According to LDA, a rhombohedral PbCdSSe(11-20) slab (space group No. 160) (film 6.1 angstroms in thickness) has an electron affinity of 3.83 eV.
According to PBEsol, a rhombohedral CrTaC2(10-10) slab (space group No. 166) (film 4.4 angstroms in thickness) has a vacuum work function of 4.24 eV.
According to PBEsol, the (110) surface of MgCuSn (space group F-43m) (10.9 Å film) has a vacuum work function of 4.26 eV.
At the r2SCAN level, orthorhombic ordered Hf0.5Ti0.5Si (space group No. 31) shows an electronic density of states near the Fermi level (within about 0.4 eV) of 0.320 states/eV per atom.
At the PBE level, a Ta-for-Sn substitution (site 2 of 2) in tetragonal CdZnSn2Sb4 (space group No. 82) (site fraction 1/8) shows a net spin magnetic moment per cell of 0.925 μB and a largest atomic spin magnetic moment of 0.468 μB.
At the LDA level, a Zr-for-Ti substitution in rhombohedral NaTiO2 (space group No. 160) (site fraction 1/7) shows an electronic density of states near the Fermi level (within about 0.4 eV) of 0.406 states/eV per atom.
At the r2SCAN+D3(BJ)-ATM level, a Ti-for-Ta substitution (site 3 of 3) in triclinic TaNbO5 (space group No. 1) (site fraction 1/6) shows a net spin magnetic moment per cell of 1 μB and a largest atomic spin magnetic moment of 0.099 μB.
At the revPBE level, NiAs-type PdSb shows an electronic density of states near the Fermi level (within about 0.2 eV) of 0.430 states/eV per atom and an average vF of 8.156 10⁵ m/s.
According to PBE, the (11-20) surface of Cd2ZnSeTe2 (space group P3m1) (8.8 Å film) has an ionization potential of 5.33 eV.
According to PBEsol+U, the (001) surface of TiGe2O6 (space group C2) (17.3 Å film) has an ionization potential of 8.04 eV.
According to r2SCAN, an orthorhombic TaWSi4(0 1 0) slab (space group No. 65) (film 8.0 angstroms in thickness) has a vacuum work function of 4.33 eV.
At the LDA level, an ultrathin sheet of 2H-SnS2 (space group No. 164) (2 monolayers) (remark: doubtful: differences from other cells or methods may come from unequal k-meshes, smearings or other settings) shows a directionally averaged hole effective mass (harmonic mean) of 0.415 m_0.
According to LDA, Ta2AsP (space group Imm2) has an E_f of -0.83 eV/atom.
According to PBE, the (11-20) surface of PdGa2Al2Ge (space group R3m) (8.6 Å film) has an electronic density of states near the Fermi level (within about 0.2 eV) of 0.325 states/eV per atom.
At the PBEsol level, the (100) surface of CoFe (space group Cmmm) (6.9 Å film) shows a total magnetic moment per atom of 2.27 μB/atom.
According to PBE, an orthorhombic Ta2VC3(0 0 1) slab (space group No. 71) (film 4.7 angstroms in thickness) has a vacuum work function of 4.20 eV.
At the PBE+D3(BJ) level, an ultrathin sheet of orthorhombic BaZrTe6 (space group No. 38) (1L) shows an avg. NN distance rNN of 3.094 angstrom, a vertical height h between the lowest and highest atoms of 9.523 angstrom and a lattice parameter a of 4.335 angstrom.
According to PBE, a hexagonal TiCrP(10-10) slab (space group No. 189) (film 11.1 angstroms in thickness) (remark: doubtful) has an avg. NN distance rNN of 2.393 angstrom, a z_max − z_min of the slab's atomic positions of 9.704 angstrom and a shortest interatomic distance of 2.276 angstrom.
At the LDA level, a neutral S vacancy (site 3 of 8) in NbW2MoS8 (space group P3m1) (36-atom cell, from the pure elements) (remark: doubtful: it includes the strain energy of another functional's geometry) shows a defect formation energy of 3.14 eV.
At the PBEsol level, a neutral O interstitial in tetragonal KFeF3 (space group No. 140) (30-atom host supercell) shows an electronic density of states near the Fermi level (within about 0.4 eV) of 0.498 states/eV per atom, a spin polarization near EF of -99.00 %, a net spin magnetic moment per cell of 26 μB and a largest atomic spin magnetic moment of 3.514 μB.
According to PBEsol, a tetragonal ZrCuSiP(1 0 0) slab (space group No. 129) (film 7.1 angstroms in thickness) has an electronic density of states near the Fermi level (within about 0.2 eV) of 0.483 states/eV per atom.
At the PBE+D3(BJ) level, Sn substituting for In in corundum-type In2O3 (space group R-3c) (1 in 12) shows a computed E_gap (HOMO-LUMO) of 0.000 eV.
At the MACE-MPA-0 (machine-learned potential) level, tetragonal Ga3SbS4 (space group No. 139) shows a bulk modulus B0 of 58 GPa.
At the PBE level, a tetragonal Nb2SiC(1 1 0) slab (space group No. 123) (film 4.8 angstroms in thickness) shows an electronic density of states near the Fermi level (within about 0.2 eV) of 0.525 states/eV per atom.
According to PBEsol, Ag3NbTe2S2 (space group Cmm2) has a static εr of 7.2.
At the LDA level, RbC8 (space group P6/mmm) shows an elastic modulus C44 of 5.29 GPa.
According to PBE, neutral As on the P site in tetragonal ordered AlAs0.5P0.5 (space group No. 115) (supercell size: 32 atoms, reference: pure elements) has a defect formation energy of 0.27 eV.
At the PBEsol level, an orthorhombic BaTa2O6(1 0 0) slab (space group No. 55) (film 6.1 angstroms in thickness) shows a computed direct gap Eg,dir of 3.427 eV. Measurements on bulk BaTa2O6 (tetragonal, P4/mbm) find a band gap of 3.8 eV.
According to PBE, a trigonal TaWMo(11-20) slab (space group No. 156) (film 6.8 angstroms in thickness) has an avg. NN distance rNN of 2.714 angstrom, a z_max − z_min of the slab's atomic positions of 4.576 angstrom and a shortest interatomic distance of 2.686 angstrom.
At the PET-MAD-S 1.6 (machine-learned potential) level, a monoclinic InGaPAs(0 1 0) slab (space group No. 8) (film 10.2 angstroms in thickness) shows an E_surf of 0.66 J/m².
According to PBE, β-Nb2N (space group No. 162) has an E_f of -0.96 eV/atom. In the lab, it shows a formation enthalpy of -255.6 kJ/mol (298.15 K, combustion bomb calorimetry).
According to PBEsol, HfTiGe2 (space group Amm2) has a lattice parameter a of 7.478 angstrom, a unit-cell parameter b of 3.803 angstrom, a lattice parameter c of 4.773 angstrom, a D_calc of 9.092 g/cm³, an avg. NN distance rNN of 2.639 angstrom and a shortest interatomic distance of 2.606 angstrom.